Computed values

When Re2Al [I4/mmm] is calculated with r²SCAN+rVV10, the energy of formation is -0.29 eV/atom.
We ran rev-vdW-DF2 on nine-layer rhombohedral BaRuO₃ and found that its energy of formation is -2.00 eV/atom.
We ran HSE06+D3 on orthorhombic TiOCl [Pmmn] and found that its energy of formation is -2.61 eV/atom. In the lab, it shows a formation enthalpy of -180 kcal/mol (298 K).
We ran r²SCANh on orthorhombic NaBaP₃O₉ [P2₁2₁2₁] and found that its energy of formation is -2.65 eV/atom.
When Co3Sn2S2 [R-3m] is calculated with revPBE, the energy of formation is -0.27 eV/atom.
We ran r²SCAN, corrected for spin-orbit coupling on CdI2-type GeI2 [P-3m1] and found that its energy of formation is -0.30 eV/atom. Experiment gives it a formation enthalpy of -88.002 kJ/mol (298 K).
When L12 YPt₃ is calculated with BLYP, the energy of formation is -1.08 eV/atom. Experiment gives it a formation enthalpy of -348 kJ/mol (give or take 0.021, by direct synthesis calorimetry).
We ran r²SCAN+rVV10 on Ba3MgSb2O9 [P63/mmc] and found that its energy of formation is -2.61 eV/atom.